Formula	Symmetry	System	Functional	Remark	Result	observed
tetragonal NaSbN₂	I-42d, No. 122	-	DFT-PBEsol	doubtful	mean electronic relative permittivity 5.643; long-wavelength refractive index (mean over directions) 2.376	-
orthorhombic TiNbB₂	Amm2, No. 38	neutral H interstitial defect (Hᵢ), periodic cell with 28 atoms	DFT-r2SCAN	doubtful: the average over energy may be far from the value at the Fermi level itself, and can even change the other way	density of states within about 0.4 eV of the Fermi level 0.342 states/eV per atom	-
tetragonal bismuth oxide iodide	P4/nmm, No. 129	2D slab, 3 layers thick	HSE06@PBE	-	ionization potential 6.8 eV	-
orthorhombic perovskite strontium hafnate	Pnma, No. 62	-	r2SCAN+D3(BJ)-ATM	-	calculated band gap 4.8 eV	SrHfO3 (Pnma): band gap = 6.1 eV (film, spectroscopic ellipsometry)
TiSiO4	P2	-	DFT (LDA)	-	volume 14 Å³ per atom	-
monoclinic In₄BrCl₃	Cm, No. 8	-	DFT (LDA)	-	calculated band gap 1.1 eV	-
trigonal In₆PSb₅	P-3m1, No. 164	-	DFT-PBEsol	-	density of states within about 0.4 eV of the Fermi level 0.548 states/eV per atom	-
monoclinic Li₂LuBiS₄	C2/m, No. 12	-	DFT-PBEsol	-	volume 20 Å³ per atom	-
rhombohedral GaAlAsBi	R3m, No. 160	-	PET-OMAD-S (machine-learned potential)	without LO-TO splitting	highest zone-center phonon frequency 336 cm⁻¹	-
TiSSe	-	Fe incorporated on the Ti sublattice (FeTi) in a sheet, doped with 8.33% iron	DFT (LDA)	doubtful	electron affinity 6.2 eV	-
trigonal Hf₃MoW₂N₆	P3, No. 143	-	DFT-r2SCAN	doubtful: it includes the strain energy of another functional's geometry	energy of mixing from HfWN2 and HfMoN2 in the P-6 structure 1.648 meV/atom	-
trigonal WMo₃SSe₇	P3m1, No. 156	neutral antisite W on the Se sublattice (WSe) (site 5 of 7), 36-site supercell, all Δμ = 0 relative to the elemental phases	rev-vdW-DF2	-	formation energy 5.5 eV	-
hexagonal SnSSe	P6₃mc, No. 186	2D slab, 1 monolayer	PBE+D3(BJ)	-	cleavage energy 0.3 J/m²	-
AgInCuSn	Pmn21	(100) surface, 4.1 Å film	PBEsol+D3(BJ)	doubtful: it includes the strain energy of another functional's geometry	surface energy 1.2 J/m²	-
tetragonal aluminium phosphate	I-4, No. 82	neutral vacant P site (VP), 48-atom simulation cell, -1.5% equibiaxial strain parallel to (001)	DFT-PBEsol	-	mean outward shift of the defect site's first shell of neighbours -0.216 Å; largest shift of a host atom 0.740 Å	-
tetragonal NbWC₂	P4/mmm, No. 123	-	DFT (LDA)	-	volume 10 Å³ per atom	-
rhombohedral InGaS₃	R3c, No. 161	-	DFT (LDA)	-	formation energy -0.7 eV per atom	-
monoclinic InAl₃As₂P₂	C2, No. 5	-	DFT-PBEsol	-	volume 23 Å³ per atom	-
beta-diniobium nitride	-	-	PET-MAD-S 1.6 (machine-learned potential)	-	formation energy -1.0 eV per atom	formation enthalpy = -255.6 kJ/mol (298.15 K, combustion bomb calorimetry)
Hf4P2SeS3Cl2	-	sheet	DFT-HSE06	doubtful	ionization potential 5.7 eV	-
monoclinic PtPdGeSi	P2₁/m, No. 11	(001) surface plane, 12.2 Å thick film	DFT-r2SCAN	-	calculated band gap 0.0 eV	-
monoclinic CoPt	C2/m, No. 12	(001) surface plane, 13.3 Å thick film	MEAM (force field)	-	surface energy 2.5 J/m²	-
orthorhombic VWN₂	Imm2, No. 44	-	SevenNet-0 (machine-learned potential)	-	shear modulus (Hill average) 113.5 GPa; Young's modulus (Hill average) 305.0 GPa; Poisson's ratio (Hill average) 0.343; longitudinal speed of sound in a polycrystal 6.464 km/s; transverse speed of sound in a polycrystal 3.158 km/s; elastic Debye temperature 497.2 K	-
tetragonal Si₂Ge₅C	P-42m, No. 111	-	DFT-PBE	-	longitudinal speed of sound in a polycrystal 5.870 km/s; transverse speed of sound in a polycrystal 3.499 km/s; elastic Debye temperature 426.4 K	-
monoclinic Cd₃SeTe₂	Cm, No. 8	-	DFT-r2SCAN	-	mean distance from Se to its 4 nearest neighbours 2.697 Å	-
monoclinic TaAsP	C2/m, No. 12	(100) surface plane, 15.9 Å thick film	PET-OMat-S (machine-learned potential)	-	surface energy 1.3 J/m²	-
Janus PtSSe	P3m1	sheet, 2 layers	DFT (LDA)	doubtful	ionization potential 5.9 eV	-
HCaOCl	P63mc	P substituting for O, 12.5% P	DFT-r2SCAN	-	calculated widest gap near the Fermi level 3.213 eV; calculated gap between filled and empty levels 0.000 eV	-
orthorhombic TiSnO₄	Cmmm, No. 65	(010) surface plane, 6.7 Å thick film	DFT (LDA)	-	surface energy 0.8 J/m²	-
SnSi7C8	F-43m	-	GFN1-xTB (tight binding)	-	volume 11 Å³ per atom	-
rhombohedral Zn₂SnSiO₆	R3, No. 146	-	rigid-ion Morse (force field)	-	bulk modulus 159 GPa	-
rhombohedral Ge₅Si₂C₃	R3m, No. 160	(11-20) surface plane, 3.5 Å thick film	DFT-r2SCAN	-	work function 4.8 eV	-